Computed values

At the B3LYP level, Zn₂SiS₄ [I4̄2m] shows a calculated band gap E_g of 4.0 eV.
According to DFT-r2SCAN, Sb₃O₄F [P2/c] has a calculated band gap E_g of 3.0 eV.
According to DFT-r2SCAN, PtAlO₄ [I4₁md] has a calculated band gap E_g of 0.0 eV.
According to HSE06+D3, Cu2BeSiTe4 [I-4] has a calculated band gap E_g of 1.5 eV.
At the DFT-r2SCAN level, In5As3S3 [Cm] shows a calculated band gap E_g of 0.8 eV.
At the r2SCANh level, Hf₂TiO₆ [P4₂/mnm] shows a calculated band gap E_g of 4.0 eV.
According to DFT-r2SCAN, Sr7In3O2 [Cmmm] has a calculated band gap E_g of 0.0 eV.
At the DD-r2SCANH with spin-orbit coupling level, carlfriesite (CaTe₃O₈) shows a calculated band gap E_g of 4.5 eV.
According to DFT-HSE06, GaSiO₃ [P1] has a calculated band gap E_g of 4.6 eV.
At the DFT-HSE06 level, Bi₃ScO₆ [R3̄] shows a calculated band gap E_g of 3.4 eV.
According to DFT-HSE06, RaB₆ [Pm3̄m] has a calculated band gap E_g of 0.7 eV.
At the DFT-HSE06 level, LiPmTe2 [R-3m] (remark: 4f levels left out) shows a calculated band gap E_g of 1.4 eV.
At the DFT-r2SCAN level, Li₂TcF₆ [P4₂/mnm] shows a calculated band gap E_g of 2.7 eV.
According to DFT-r2SCAN, Y₃Te₂ [Pnma] has a calculated band gap E_g of 0.0 eV.
According to DFT-HSE06, Tl₃SiTe₃ [P1̄] has a calculated band gap E_g of 1.6 eV.
At the DFT-HSE06 level, cubic MgZrF₆ shows a calculated band gap E_g of 9.1 eV.
At the DFT-HSE06 level, Be₂SnGeP₄ [I4̄] shows a calculated band gap E_g of 1.6 eV.
At the B3LYP level, KAlTe2 [I4/mcm] shows a calculated band gap E_g of 2.9 eV.
According to DFT-HSE06, pyrite-type MgTe2 [Pa-3] has a calculated band gap E_g of 1.8 eV.
According to DFT-r2SCAN, HfTe₅ [Cmcm] has a calculated band gap E_g of 0.0 eV. Experiment gives it a band gap of 0.01 eV (single crystal, 4.2 K, magneto-infrared Landau level spectroscopy).
According to G0W0 with spin-orbit coupling, AuAlSe₂ [I4̄2d] has a calculated band gap E_g of 1.3 eV.
At the DFT-r2SCAN level, LaMg₁₂ [I4/mmm] shows a calculated band gap E_g of 0.0 eV.
According to DFT-HSE06, Cu₂CdSnTe₂Se₂ [C2] has a calculated band gap E_g of 0.7 eV.
At the DFT-r2SCAN level, UNi₂Sn₂ [I4/mmm] shows a calculated band gap E_g of 0.0 eV.
At the DFT-HSE06 level, hexagonal InGaO₃ [P6₃/mmc] shows a calculated band gap E_g of 3.3 eV. Experimentally, InGaO3 (β-Ga2O3 type, C2/m) has a band gap of 3.3 eV (approximate).
At the DFT-r2SCAN level, Li₂SnS₃ [Cc] shows a calculated band gap E_g of 2.3 eV. In experiments on Li2SnS3 (monoclinic, C2/c), the band gap is 2.38 eV.
At the DFT-HSE06 level, TmAl₃C₃ [P6₃/mmc] (remark: 4f levels left out) shows a calculated band gap E_g of 0.7 eV.
At the DFT-HSE06 level, SrBiO2Cl [Cmcm] shows a calculated band gap E_g of 4.5 eV. In experiments on it, the band gap is 3.5 eV (powder).
At the DFT-HSE06 level, Sr₅Nb₃O₁₃ [P6₃/m] shows a calculated band gap E_g of 3.6 eV.
According to DFT-HSE06, Ag2PbCdTe3S [Cm] has a calculated band gap E_g of 0.0 eV.
At the DFT-HSE06 level, In₂GaAs₃ [I4̄m2] shows a calculated band gap E_g of 0.6 eV.
At the DFT-HSE06 level, La3InTe6 [P21212] shows a calculated band gap E_g of 0.8 eV.